DFT results

* Cd3Hg2S4Te (Imm2), +1.5% biaxial strain in the (100) plane: HISS+SOC calculated smallest direct gap 0.794 eV, energy relative to the unstrained cell 3.498 meV/atom, mean in-plane stress, positive in tension 1.394 GPa
* IrRh3 (Cmmm, orthorhombic): PBEsol+DMFT largest lasting moment of a d shell in the paramagnet 0.131 μB, largest instantaneous moment of a d shell 1.311 μB, mass enhancement of the quasiparticles 1.158
* MgHfPtZn (F-43m), at 15 GPa: PBEsol+SOC volume 15.1 Å³/atom
* Ag2SSnTe3Zn (Cm, monoclinic): r²SCAN lowest optical phonon at the zone centre (negative if imaginary) 32.53 cm⁻¹
* yavapaiite-type GeO8P2Sr (C2/m, monoclinic), +1% axial strain in the [010] direction: r²SCAN volume 12.2 Å³/atom; vs expt.: unstrained GeO8P2Sr (C2/c): volume 12.17 Å³/atom (293 K, diffraction)
* AlCuTe2 (Pm, monoclinic): r2SCAN+D3(BJ) energy of formation -0.33 eV/atom
* MoO3 (P63), +1.2% biaxial strain in the (10-10) plane: GGA-PBEsol energy relative to the unstrained cell 1.952 meV/atom, mean in-plane stress, positive in tension 2.108 GPa
* ZrIrCoAl (F-43m), +2.4% biaxial strain in the (001) plane: HISS (remark: without LO-TO splitting) top optical phonon 298 cm-1
* V2TaNbC4 (Pmm2): r²SCAN density of states within about 0.2 eV of the Fermi level 0.455 states/eV per atom
* Sn6S5Se (P-3m1), on the lattice of Pb6S5Se: WC calculated band gap 0.00 eV
* IrPtCuAl (Pmmm): r²SCAN density of states within about 0.2 eV of the Fermi level 0.397 states/eV per atom, mean Fermi velocity 4.323 10⁵ m/s
* BrCl5GaGeRb (P1, triclinic): MACE-MPA-0 (machine-learned potential) elastic Debye temperature 144.9 K
* CsF7LuSc (Amm2, orthorhombic): r²SCAN volume 15.9 Å³/atom
* cubic CaSiO3 perovskite (Pm-3m), +1.5% biaxial strain in the (110) plane: B1WC (remark: without LO-TO splitting) top optical phonon 746 cm-1
* AlH3K3Sb3Sc2 (R3, rhombohedral), lattice parameters set to Rb3Sc2AlSb3H3 values: HISS+SOC calculated smallest direct gap 2.367 eV
* Ga2AlPBi2 (Imm2): PET-OMAD-S (machine-learned potential) energy of formation -0.03 eV/atom